Simulation summary

Q: What does HSE give for SrSnF₆ [Fm3̄m]?
A: The computed E_gap is 8.1 eV.

Task: estimate the optB88-vdW result for a (1 1 0)-oriented surface of Pd₈Au₂Te [C2/m] (7.8 Å film).
Answer: computed E_gap 0.0 eV

Task: estimate the HSE12s result for TiPtCoCu [P2₁/m].
Answer: computed E_gap 0.0 eV

Q: What does HSE12 give for Y₅IrZn₄ [P4/mmm]?
A: The computed E_gap is 0.0 eV.

Task: estimate the HSE result for the (100) surface of Cd2Zn3S5 [C2] (13.2 Å film).
Answer: computed E_gap 2.1 eV

Q: What does HSE03 give for CZGeSe [Fmm2]?
A: The computed E_gap is 0.6 eV.
In experiments on Cu2ZnGeSe4 (I-4), the band gap is 1.38 eV (powder, diffuse reflectance).

Task: estimate the M06-2X result for CsZnAs [P4/nmm].
Answer: computed E_gap 3.0 eV

Q: What does GW (G0W0 from PBE) give for K₂LiRhF₆ [Fm3̄m]?
A: The computed E_gap is 5.6 eV.

Q: What does GGA-PBEsol give for a (101̄0)-oriented surface of D019 WIr₃ (9.5 Å film)?
A: The computed E_gap is 0.0 eV.

Q: What does r²SCAN give for K₃RbCd₂Cl₄Br₄ [Amm2]?
A: The computed E_gap is 3.4 eV.

Task: estimate the HISS result for the (100) surface of V4Al3 [I4/mmm] (7.8 Å film).
Answer: computed E_gap 0.0 eV

Task: estimate the mBEEF result for a (1 0 0)-oriented surface of MgPbS₂ [C2/m] (22.5 Å film).
Answer: computed E_gap 1.8 eV

Task: estimate the TASK result for Mg2AgGaSe3S [Cm].
Answer: computed E_gap 3.1 eV

Q: What does HSEsol give for a (1 0 0)-oriented surface of Pd₃Sn [I4/mmm] (8.1 Å film)?
A: The computed E_gap is 0.0 eV.

Task: estimate the GGA-PBEsol result for the (11-20) surface of BaPdP [P63/mmc] (4.2 Å film).
Answer: computed E_gap 0.0 eV

Task: estimate the HSE06+D3 result for TeSeO₄ [Pmc2₁].
Answer: computed E_gap 4.8 eV